Calculated properties

Within PBE+D3(BJ), TiReS3Se (P3m1) is found to have a D_calc of 6.140 g cm⁻³, an average distance from each atom to its closest neighbor of 2.422 Å, a unit cell dimension a of 3.296 Å, a c-axis lattice parameter of 11.77 Å and a Ti-site bond length averaged over the 6 nearest neighbours of 2.473 Å.
Within WC, Cs2TaNbO6 (Pmm2) (-3.6% biaxial strain in the (001) plane, other dimensions held) is found to have an elastic strain energy of 38.64 meV/atom and an avg. in-plane stress (+ = tension) of -10.41 GPa.
Within DFT (PBE), a two-dimensional crystal of InGaSe2 (remark: without LO-TO splitting) is found to have a top zone-centre optical mode of 261 1/cm.
Within DFT-LDA, In2GaP3 (I-4m2) is found to have a heat of formation of -0.26 eV/atom.
Sr3Ta2SnO9 (P4/mmm) was studied in DFT (PBE), where its heat of formation equals -2.64 eV/atom.
orthorhombic CaHfO3 was studied in MACE-MPA-0 (machine-learned potential), where its mean atomic volume equals 12.9 Å³/atom.
Within HSE06@PBE, NaAlH4 (I41/a) is found to have a calculated minimum direct band gap of 5.884 eV.
InTe (R3m) was studied in PBE+D3(BJ), where its minimum optical phonon frequency ω_min at the Γ point (imaginary modes negative) equals 32.44 1/cm.
Within DFT (PBE), ZrVCSn (Pmm2) is found to have a near-Fermi-level density of states (DOS, window half-width ≈ 0.2 eV) of 0.784 states/eV per atom and a mean Fermi velocity ⟨vF⟩ of 2.630 10⁵ m/s.
wurtzite HgTe (P63mc) (+2.4% biaxial strain in the (11-20) plane) was studied in SevenNet-l3i5 (machine-learned potential), where its minimum optical phonon frequency ω_min at the Γ point (imaginary modes negative) equals 22.80 1/cm.
Within DFT (PBE), CaAgAs (P63/mmc) is found to have a mean atomic volume of 22.9 Å³/atom. Measurements on CaAgAs (P-62m) find a volume of 21.32 Å³/atom (diffraction).
Within mBJ, CaF2 (Fm-3m) (+1.2% biaxial strain in the (001) plane) is found to have a calculated band gap Eg of 10.19 eV. When unstrained CaF2 (Fm-3m) is measured, the band gap is 12.0 eV.
InAl5P2As4 (Pmm2) (-1.2% biaxial strain in the (010) plane) was studied in DFT (PBEsol), where its longest In bond length in the first coordination shell equals 2.572 Å and its strain perpendicular to the (010) plane equals 0.844 %.
NaLi4VO4 (Pmmn) was studied in r2SCAN meta-GGA, where its max. atomic spin moment ms equals 1.790 μ_B.
PbCdTe2 (R3m) was studied in SevenNet-l3i5 (machine-learned potential), where its minimum optical phonon frequency ω_min at the Γ point (imaginary modes negative) equals 12.88 1/cm.
Within DFT (PBE), BaH2 (Fm-3m) (on the lattice of SrH2) is found to have a calculated band gap Eg of 0.93 eV.
Within LAK, cubic CoO (Fm-3m) (remark: not the ground state) is found to have a net spin moment of 1.50 μB/atom.
Within SevenNet-0 (machine-learned potential), Pb2ZrNbO6 (P4mm) is found to have a minimum optical phonon frequency ω_min at the Γ point (imaginary modes negative) of -25.49 1/cm.
Within SevenNet-0 (machine-learned potential), Fe2O3 (R-3c) is found to have a mean atomic volume of 10.7 Å³/atom. In the lab, Fe2O3 (C2/c) shows a volume of 10.07 Å³/atom (293 K, diffraction).
CaMn2PAs (P3m1) (at 4 GPa) was studied in DFT (PBE), where its net spin moment equals 0.00 μB/atom.
Within PET-MAD-S 1.6 (machine-learned potential), alpha-quartz SiO2 (-2.4% biaxial strain in the (0001) plane) is found to have an elastic strain energy of 4.239 meV/atom and an avg. in-plane stress (+ = tension) of -2.312 GPa.
Li2SrTaNbSe7 (Cmmm) was studied in SCAN (remark: doubtful: it includes the strain energy of another functional's geometry), where its heat of formation equals -1.00 eV/atom.
Li2CdPb (Fm-3m) was studied in r2SCAN meta-GGA, where its minimum optical phonon frequency ω_min at the Γ point (imaginary modes negative) equals 67.82 1/cm.
Within HSE06 hybrid DFT, a two-dimensional crystal of InAl2GaSe6 (remark: doubtful) is found to have a conduction band minimum below the vacuum level of 5.12 eV.